Calculated properties

Formula	Space group	System	Method	Remark	Result	experiment
WSiC2	P3m1	-2% biaxial strain in the (0001) plane	DFT-PBE	-	theoretical bandgap energy 0.00 eV	-
CrPO5	P4/n	on the lattice of MoPO5	DFT-PBEsol	-	largest atomic spin magnetic moment 0.987 Bohr magnetons	-
SnWS2Se2	P3m1	-	rVV10	-	average volume per atom 22.6 Å3/atom	-
NbFeP	F-43m	-	BLYP	-	K0 183 GPa	-
nickel oxide (NiO)	P4/nmm	on the lattice of SnO	DFT (LDA)	-	theoretical bandgap energy 0.00 eV	unstrained NiO (rock salt, Fm-3m): band gap 3.7 eV
strontium ruthenium tin oxide Sr2RuSnO6	I4/m	-	DFT (r2SCAN)	-	average volume per atom 12.8 Å3/atom	-
sodium lithium cadmium bromide Na3Li3CdBr8	C2/m	-1.5% biaxial strain in the (100) plane	PW91	doubtful	direction-averaged hole mass mh (harmonic mean) 1.579 m_e	-
intermetallic Ni4ZnPb	P-6m2	-	PET-OMat-S (machine-learned potential)	-	K0 137 GPa	-
intermetallic WMoCuAl5	P4/mmm	+1.5% biaxial strain in the (110) plane	DFT-PBE	-	total energy per atom referenced to zero strain 7.437 meV per atom; mean biaxial stress (tension positive) 5.285 GPa	-
ThCr2Si2-type LaPd2As2	-	-	PET-OMat-S (machine-learned potential)	-	formation energy -0.91 eV per atom	-
Sb2Te3	R-3m	+1.5% uniaxial strain along [11-20]	PBE+D3(BJ)	doubtful	lattice parameter c 29.64 Å	unstrained Sb2Te3 (rhombohedral tetradymite, R-3m): a = 4.256, c = 30.363 Å (300 K, hexagonal setting, powder XRD)
α-LiAlO2	R-3m	-	SevenNet-l3i5 (machine-learned potential)	-	modulus of rigidity (Hill average) 90.68 GPa; isotropic Young's modulus in the Voigt–Reuss–Hill (VRH) scheme 224.1 GPa; C11 368.0 GPa; C12 96.60 GPa; C13 35.73 GPa; C33 242.7 GPa	-
Ge2Bi2Te5	Cm	-1% biaxial strain in the (010) plane	PET-OMAD-S (machine-learned potential)	-	total energy per atom referenced to zero strain 1.541 meV per atom; mean biaxial stress (tension positive) -0.802 GPa	-
WSeTe	-	nanosheet	hybrid DFT (HSE06)	-	theoretical bandgap energy 1.67 eV	-
ruthenium silicide RuSi2	Fm-3m	on the lattice of CoSi2	DFT-PBE	-	density of states N(E) averaged over approximately EF ± 0.2 eV 0.606 states/eV per atom; mean magnitude of the group velocity on the Fermi surface 6.368 10⁵ m/s; C11 316.1 GPa; C12 357.2 GPa; C44 -40.35 GPa	-
w-boron nitride	P6_3mc	-2.4% biaxial strain in the (0001) plane	hybrid DFT (HSE06)	-	theoretical minimum direct band gap 9.694 eV	BN (hexagonal layered, P63/mmc): smallest direct gap 6.36 eV (film, 300 K, photocurrent excitation spectroscopy)
zinc thioaluminate (ZnAl2S4)	-	nanosheet	HSE03	-	theoretical bandgap energy 0.00 eV	-
niobium selenide Nb2Se5	P2/m	at 2 GPa	DFT-PBEsol	-	average volume per atom 26.6 Å3/atom	-
SbPbBiO6	P312	-	MACE-MPA-0 (machine-learned potential)	-	C44 33.43 GPa; Hill-averaged Poisson ratio 0.300; aggregate compressional wave velocity VP 4.212 km s⁻¹; aggregate shear-wave velocity VS 2.251 km s⁻¹; Debye temperature from elastic constants 296.6 K	-
PbCaZrNbO6	F-43m	-	SevenNet-0 (machine-learned potential)	-	frequency of the lowest Γ-point optical mode (negative values denote imaginary frequencies) -163.8 cm^-1	-
B1 aluminum arsenide	-	-	DFT (LDA)	without LO-TO splitting	ω_max(Γ) 196 cm^-1	AlAs (zinc blende, F-43m): highest zone-centre phonon 363 cm⁻¹ (Raman)
Sn2TiGeS4Se4	C2	-	DFT (r2SCAN)	-	direction-averaged hole mass mh (harmonic mean) 0.856 m_e	-
beta-quartz silica	-	+1.6% biaxial strain in the (0001) plane	DFT-PBEsol	-	frequency of the lowest Γ-point optical mode (negative values denote imaginary frequencies) -28.19 cm^-1	-
indium scandium oxide InScO3	P6_3/mmc	-0.5% biaxial strain in the (0001) plane	DFT-PBEsol	-	average volume per atom 12.6 Å3/atom	-
antifluorite magnesium plumbide	-	+1.5% biaxial strain in the (001) plane, other dimensions held	EAM (force field)	-	total energy per atom referenced to zero strain 2.444 meV per atom; mean biaxial stress (tension positive) 0.821 GPa	-
scandium indium gallium oxide Sc2InGaO6	R3	R3 order with 12% unlike pairs	PBE0	doubtful: it includes the strain energy of another functional's geometry	E − E(R3 order, 100% unlike pairs) -4.806 meV per atom	-
CuPSe2	R3m	-	DFT-PBE	doubtful	density of states N(E) averaged over approximately EF ± 0.2 eV 0.098 states/eV per atom	-
intermetallic Fe7Ni	P-6m2	-3% uniaxial strain along [0001], other dimensions held	PET-OMat-S (machine-learned potential)	-	total energy per atom referenced to zero strain 12.17 meV per atom; uniaxial normal stress (compression negative) -13.48 GPa	-
B2 IrGa	-	-	DFT-PBE	-	theoretical bandgap energy 0.00 eV	-
AlGa2PAs2	Imm2	-	DFT-PBEsol	-	aggregate shear-wave velocity VS 3.189 km s⁻¹; Debye temperature from elastic constants 374.6 K	-
lithium hexafluoromanganate(IV) (Li2MnF6)	P4_2/mnm	-	DFT-PBEsol	-	largest atomic spin magnetic moment 2.700 Bohr magnetons	-
intermetallic Ta2IrCo5	Amm2	-1.2% biaxial strain in the (010) plane	DFT-PBEsol	-	longest Ta bond length in the first coordination shell 2.656 Å; out-of-plane strain normal to (010) 1.000 %	-